r2SCAN predicts that MoAu3 (space group I4/mmm, #139) has a density of 16.38 g/cm³, a mean distance to the nearest neighbour of 2.873 Å, a lattice constant a of 4.235 Å and a mean distance from the Au site to its 12 nearest neighbours of 2.913 Å. rVV10 predicts that FeGe2C6P6 (space group P-31m) has a density of 2.534 g/cm³, a mean distance to the nearest neighbour of 1.783 Å, a lattice constant a of 7.313 Å and a lattice constant c of 6.494 Å. r2SCAN gives SrMg5Ga2 (space group Immm, #71) a density of 3.031 g/cm³, a mean distance to the nearest neighbour of 2.816 Å, a lattice constant a of 4.432 Å, a lattice constant b of 8.196 Å, a lattice constant c of 10.51 Å and a mean distance from the Sr site to its 4 nearest neighbours of 3.364 Å. r2SCAN predicts that La2Pt4InSi3 (space group P-4m2) has a density of 10.80 g/cm³, a mean distance to the nearest neighbour of 2.636 Å, a lattice constant a of 4.335 Å, a lattice constant c of 10.29 Å and a mean distance from the Si site to its first shell of neighbours of 2.524 Å. r2SCAN predicts that In3BP2Sb2 (space group Pm, #6) has a density of 5.882 g/cm³, a mean distance to the nearest neighbour of 2.379 Å, a lattice constant a of 6.545 Å, a lattice constant b of 3.191 Å, a lattice constant c of 9.101 Å and a β of the conventional cell of 101.1 °. r2SCAN predicts that Ti7Mo (space group P4/mmm, #123) has a density of 5.300 g/cm³, a mean distance to the nearest neighbour of 2.765 Å, a lattice constant a of 4.549 Å, a lattice constant c of 6.525 Å and a mean distance from the Ti site to its first shell of neighbours of 2.937 Å. PBEsol predicts that Mo5V3 (space group Cmmm, #65) has a density of 9.137 g/cm³, a mean distance to the nearest neighbour of 2.638 Å, a lattice constant a of 6.125 Å, a lattice constant b of 8.666 Å, a lattice constant c of 4.332 Å and a mean distance from the V site to its 8 nearest neighbours of 2.651 Å. PBEsol gives V2IrCo (space group R-3m) (remark: not the ground state) a density of 11.51 g/cm³, a mean distance to the nearest neighbour of 2.543 Å, a lattice constant a of 4.152 Å, a lattice constant c of 10.23 Å and a mean distance from the V site to its 8 nearest neighbours of 2.548 Å. r2SCAN gives Nb5Pb (space group Cmmm, #65) a density of 9.851 g/cm³, a mean distance to the nearest neighbour of 2.847 Å, a lattice constant a of 4.676 Å, a lattice constant b of 13.85 Å, a lattice constant c of 3.497 Å and a mean distance from the Pb site to its 14 nearest neighbours of 3.121 Å. PBEsol gives FePt6Ni (space group P4/mmm, #123) a density of 18.88 g/cm³, a mean distance to the nearest neighbour of 2.711 Å, a lattice constant a of 5.431 Å, a lattice constant c of 7.662 Å and a mean distance from the Ni site to its 12 nearest neighbours of 2.713 Å. r²SCAN+rVV10 gives MnPt2Se6 (space group C2/m, #12) (collinear AFM, moments changing sign from one (110) plane to the next) a density of 7.628 g/cm³ and a mean distance to the nearest neighbour of 2.500 Å. HSE06 predicts that Cs2TlPO4 (space group Imm2, #44) has a density of 5.345 g/cm³, a mean distance to the nearest neighbour of 2.032 Å, a lattice constant a of 5.995 Å, a lattice constant b of 8.970 Å, a lattice constant c of 6.529 Å and a mean distance from the Cs site to its 7 nearest neighbours of 3.150 Å. In the lab, ZnS (P63mc) shows a density of 4.09 g/cm³ (wurtzite 2H, X-ray density) and a = 3.82, c = 6.26 Å (wurtzite, 300 K). HSE06 gives hexagonal zinc sulfide (input structure: wurtzite (B4)) a density of 4.057 g/cm³, a mean distance to the nearest neighbour of 2.347 Å, a lattice constant a of 3.831 Å, a lattice constant c of 6.275 Å and a shortest distance from Zn to another atom of 2.347 Å. PBEsol gives RbCo2Se2 (space group I4/mmm) a density of 6.048 g/cm³, a mean distance to the nearest neighbour of 2.534 Å, a lattice constant a of 3.820 Å, a lattice constant c of 13.59 Å and a mean distance from the Rb site to its 20 nearest neighbours of 3.691 Å. r2SCAN gives LaHfBiO6 (space group P312, #149) a density of 7.607 g/cm³, a lattice constant a of 5.516 Å, a lattice constant c of 5.156 Å and a mean distance from the Bi site to its 6 nearest neighbours of 2.111 Å. r2SCAN predicts that Hf4CuAl (space group P4/mmm, #123) has a density of 11.55 g/cm³, a mean distance to the nearest neighbour of 2.889 Å, a lattice constant a of 3.188 Å, a lattice constant c of 11.38 Å and a mean distance from the Hf site to its 12 nearest neighbours of 3.047 Å. HSE06+D3 gives C5H5FAtN (space group P21/m) a density of 2.718 g/cm³, a mean distance to the nearest neighbour of 1.217 Å, a lattice constant a of 6.873 Å, a lattice constant b of 6.393 Å, a lattice constant c of 8.839 Å and a β of the conventional cell of 104.3 °. r2SCAN gives Fe6CdSi (space group R-3m, #166) a density of 7.832 g/cm³, a mean distance to the nearest neighbour of 2.395 Å, a lattice constant a of 4.164 Å, a lattice constant c of 20.15 Å and a mean distance from the Cd site to its 14 nearest neighbours of 2.758 Å. r2SCAN predicts that Ta8Ni3Pt (space group I4122, #98) has a density of 15.73 g/cm³, a mean distance to the nearest neighbour of 2.560 Å, a lattice constant a of 8.848 Å and a lattice constant c of 9.812 Å. r2SCAN gives CdZn3GeO6 (space group R3m, #160) a density of 6.051 g/cm³, a mean distance to the nearest neighbour of 1.975 Å, a lattice constant a of 3.267 Å, a lattice constant c of 42.51 Å and a mean distance from the Ge site to its 7 nearest neighbours of 2.055 Å. PBEsol gives Co4Ni3Al (space group P2/m, #10) a density of 8.546 g/cm³, a mean distance to the nearest neighbour of 2.430 Å, a lattice constant a of 4.242 Å, a lattice constant b of 2.506 Å, a lattice constant c of 8.178 Å and a β of the conventional cell of 101.3 °. r2SCAN gives chromium diphosphide (space group P-6m2, #187) a density of 4.388 g/cm³, a mean distance to the nearest neighbour of 2.212 Å, a lattice constant a of 3.198 Å, a lattice constant c of 4.869 Å and a mean distance from the P site to its first shell of neighbours of 2.175 Å. PBEsol predicts that ordered Cd0.5Mg0.5S0.5Se0.5 (space group Pmm2, #25) has a density of 4.063 g/cm³, a mean distance to the nearest neighbour of 2.524 Å, a lattice constant a of 4.176 Å, a lattice constant b of 4.179 Å, a lattice constant c of 11.61 Å and a mean distance from the Mg site to its 4 nearest neighbours of 2.488 Å. PBEsol predicts that BaEu4Y4 (space group I4/mmm, #139) has a density of 5.854 g/cm³, a mean distance to the nearest neighbour of 3.592 Å, a lattice constant a of 10.97 Å, a lattice constant c of 5.186 Å and a mean distance from the Eu site to its 12 nearest neighbours of 3.649 Å. r²SCAN+D3(BJ) predicts that ordered P2Te0.25Se2.75 (space group P1, #1) has a density of 3.990 g/cm³, a mean distance to the nearest neighbour of 2.293 Å, a lattice constant a of 4.470 Å, a lattice constant b of 10.10 Å, a lattice constant c of 11.47 Å and a mean distance from the Te site to its 2 nearest neighbours of 2.499 Å. r2SCAN predicts that ordered MgP0.5Sb1.5 (space group Cmc21, #36) has a density of 3.945 g/cm³, a mean distance to the nearest neighbour of 2.622 Å, a lattice constant a of 13.56 Å, a lattice constant b of 7.680 Å, a lattice constant c of 7.190 Å and a mean distance from the Sb site to its first shell of neighbours of 2.558 Å. r2SCAN predicts that Mg2La2Sb2As (space group I4/mmm) has a density of 5.279 g/cm³, a mean distance to the nearest neighbour of 2.826 Å, a lattice constant a of 4.846 Å, a lattice constant c of 17.28 Å and a mean distance from the As site to its 6 nearest neighbours of 2.597 Å. r2SCAN gives BaNbS3 (space group Pm-3m, #221) (+1.5% isotropic strain within the (001) plane) a density of 4.581 g/cm³, a mean distance to the nearest neighbour of 2.647 Å, a shortest distance from S to its first shell of neighbours of 2.414 Å, a longest distance from S to its first shell of neighbours of 2.475 Å and a strain normal to the (001) plane of -1.013 %. r2SCAN gives Lu5CuSe6S2 (space group R3m) a density of 6.764 g/cm³, a mean distance to the nearest neighbour of 2.583 Å, a lattice constant a of 7.991 Å, a lattice constant c of 19.66 Å and a mean distance from the Lu site to its first shell of neighbours of 2.755 Å. r2SCAN predicts that Sr4Ni5Pd3Sn2Ge6 (space group Fmm2, #42) has a density of 7.165 g/cm³, a mean distance to the nearest neighbour of 2.631 Å, a lattice constant a of 8.646 Å, a lattice constant b of 8.661 Å, a lattice constant c of 20.26 Å and a mean distance from the Ni site to its first shell of neighbours of 2.504 Å. As measured, CsAgF3 (I4/mcm) has a = 6.489, c = 8.52 Å (powder, X-ray diffraction). PBEsol gives CsAgF3 (space group I4/mcm, #140) a density of 5.768 g/cm³, a mean distance to the nearest neighbour of 2.314 Å, a lattice constant a of 6.283 Å, a lattice constant c of 8.688 Å and a mean distance from the Cs site to its 12 nearest neighbours of 3.120 Å. r2SCAN gives HfIrSn (space group F-43m, #216) a density of 12.84 g/cm³, a mean distance to the nearest neighbour of 2.739 Å, a lattice constant a of 6.326 Å and a shortest distance from Ir to another atom of 2.739 Å.